Task: estimate the SCAN0 result for HfS3 (P21/m) (-3% uniaxial strain along [100]).
Answer: theoretical smallest direct gap 2.957 eV
In the lab, HfS3 (monoclinic ZrSe3-type, P21/m) shows a smallest direct gap of 2.3 eV (nanostructure, UV-vis-NIR absorption).

Q: What does HSE06+D3(BJ) give for an ultrathin sheet of Ga4TeSeS2 (εxx = +1.5%, other strain components zero, x ∥ shortest lattice vector)?
A: The theoretical smallest direct gap is 2.443 eV.

Task: estimate the HISS result for NbNa3Se2Te2 (Fmm2).
Answer: theoretical smallest direct gap 1.699 eV and hole effective mass mh* harmonically averaged over directions 0.488 m_e

Q: What does HSE03 give for Hf2La2O5Se2 (I4/mmm) (under biaxial strain of -0.75% in the (001) plane)?
A: The theoretical smallest direct gap is 2.517 eV.